## Mg2ZnAs2 [P3m1]
PET-OMat-S (machine-learned potential) results
formation energy: -0.46 eV atom⁻¹

## Pt2Ag2Zn [I4/mmm, no. 139]
PBEsol results
bulk modulus: 174 GPa

## Ta5Ru [Cmmm, no. 65], +3% uniaxial strain along [100]
PBEsol results
V/N: 17.0 Å³/atom

## Cd2HgTe3 [P-4m2, no. 115]
TASK results
computed bandgap: 1.09 eV

## cooperite (platinum(II) sulfide)
HSE06 results
V/N: 18.6 Å³/atom
expt.: volume 18.36 Å³/atom (diffraction)

## YAgO2 [P2/m, no. 10]
r²SCAN results
effective mass of electrons: 0.41 m_0

## mercury telluride [F-43m, no. 216], +0.5% biaxial strain in the (110) plane
PBEsol results
strain energy: 0.321 meV atom⁻¹
average in-plane stress (tensile positive): 0.313 GPa

## NbFe4Pd [F-43m, no. 216]
HSE06 results
remark: without LO-TO splitting
highest optical phonon frequency at Γ: 340 cm⁻¹

## pseudowollastonite-type strontium metasilicate, -1.6% biaxial strain in the (100) plane
HSE06 results
V/N: 14.7 Å³/atom
expt.: unstrained SrSiO3 (C2/c): volume 14.87 Å³/atom (293 K, diffraction)

## MgHg3S3Se [R3m, no. 160]
PET-OMAD-S (machine-learned potential) results
bulk modulus: 55 GPa

## Al4PN2Sb [Pm, no. 6]
r²SCAN results
average Al-site bond length (first coordination sphere): 1.934 Å

## CaF2-type cobalt disilicide, +1% biaxial strain in the (111) plane
CHGNet 0.3.0 (machine-learned potential) results
V/N: 12.9 Å³/atom
expt.: unstrained CoSi2 (Fm-3m): volume 12.87 Å³/atom (diffraction)

## Zr2MoRu [Fm-3m, no. 225]
PET-OMAD-S (machine-learned potential) results
Hill-averaged shear modulus GH: 42.46 GPa
VRH Young's modulus: 116.8 GPa
c11: 248.3 GPa
c12: 111.4 GPa
c44: 30.53 GPa
νH: 0.376

## CsInO2 [R3m]
TM results
hole effective mass mh* harmonically averaged over directions: 0.945 m_0

## TiNbSb [I4mm, no. 107]
PBEsol results
c13: 92.44 GPa
c33: 308.1 GPa
c44: 80.95 GPa
isotropically averaged Drude plasma energy: 3.937 eV
in-plane Drude plasma frequency: 3.692 eV
intraband plasma energy for polarisation parallel to the c axis: 4.386 eV

## 3R-niobium disulfide [R3m, no. 160], -0.5% biaxial strain in the (0001) plane
GFN1-xTB (tight binding) results
remark: doubtful: it relaxed to a cell whose proportions differ from the given one's by over 8%
V/N: 15.8 Å³/atom

## HfNb2WO10 [P4mm, no. 99]
LDA results
remark: doubtful: it includes the strain energy of another functional's geometry
formation energy: -2.94 eV atom⁻¹

## Ca2Zn2GeSn [P-6m2, no. 187]
r²SCAN results
c33: 56.30 GPa
c44: 33.95 GPa
νH: 0.203
polycrystalline longitudinal sound velocity: 4.596 km/s
polycrystalline transverse sound velocity: 2.805 km/s
Debye temperature derived from elastic moduli: 322.4 K

## Co2LiSn [Fm-3m, no. 225]
PBEsol+DMFT results
maximum dynamically screened moment of a d shell in the paramagnetic state: 0.256 μB
largest instantaneous d-electron local moment: 1.394 μB
mass enhancement m*/m: 1.648

## ZnHgS2 [P3m1]
Stillinger-Weber (force field) results
lowest zone-centre optic mode frequency (negative when imaginary): 42.72 cm⁻¹

## Ca2InO3F [P4/nmm, no. 129]
PBEsol results
effective mass of electrons: 0.38 m_0

## TiNi2 [Fd-3m, no. 227], +1.6% uniaxial strain along [001]
EAM (force field) results
lowest zone-centre optic mode frequency (negative when imaginary): 81.08 cm⁻¹

## Zr6CB5 [P4/mmm, no. 123], on the lattice of Zr6CN5
r²SCAN+rVV10 results
mean density of states in a window of roughly ±0.4 eV centred on EF: 0.441 states/eV per atom

## ordered Rb0.5K0.5Br [Fm-3m, no. 225], on the lattice of RbKCl2
SOGGA results
lowest zone-centre optic mode frequency (negative when imaginary): 110.4 cm⁻¹